First-principles data

HSE06 hybrid DFT run on EuAgSeF (P4/nmm, no. 129) finished: formation energy = -2.15 eV per atom
r2SCAN meta-GGA run on ordered Hf0.5Zr0.5PtGa2 (Amm2, no. 38), under 12 GPa pressure finished: lowest optical phonon at the zone centre (negative if imaginary) = 86.73 cm⁻¹
HSE06 hybrid DFT run on TiW (Cmm2, no. 35) finished: density of states within about 0.2 eV of the Fermi level = 0.916 states/eV per atom
SCAN+rVV10 run on WPtCu (P-6m2, no. 187), using the NbPtCu cell parameters finished: density of states within about 0.2 eV of the Fermi level = 0.371 states/eV per atom, mean Fermi velocity = 6.202 10⁵ m/s
MACE-MPA-0 (machine-learned potential) run on Zr2Ni2Sn (Cmmm, no. 65) finished: bulk modulus = 112 GPa
r2SCAN meta-GGA run on monoclinic gallium sesquiselenide finished: volume = 25.2 Å³ per atom [expt.: volume 24.56 Å³/atom (diffraction)]
DFT (PBEsol) run on Fr3TeS (P-6, no. 174) finished: formation energy = -0.94 eV per atom
GFN1-xTB (tight binding) run on CuPt-ordered GaAlAs2 (R3m) finished: energy relative to the P-4m2 structure = 4.60 meV/atom
r2SCAN+D3(BJ) run on TaWSSe3 (P3m1) (remark: without LO-TO splitting) finished: highest zone-center phonon frequency = 377 cm⁻¹
r2SCAN+D3(BJ) run on PbMnBr2I2 (C2/m, no. 12) finished: net magnetic moment = 0.83 μB per atom
DFT (PBEsol) run on CsAgTe (P63/mmc) finished: elastic constant C13 = 11.01 GPa, elastic constant C33 = 31.22 GPa, elastic constant C44 = 11.76 GPa, Poisson's ratio (Hill average) = 0.266, longitudinal speed of sound in a polycrystal = 2.880 km/s, transverse speed of sound in a polycrystal = 1.625 km/s
r2SCAN meta-GGA run on Mg2Zn3CdSe4Te2 (P1, no. 1) finished: transverse speed of sound in a polycrystal = 2.081 km/s, elastic Debye temperature = 231.7 K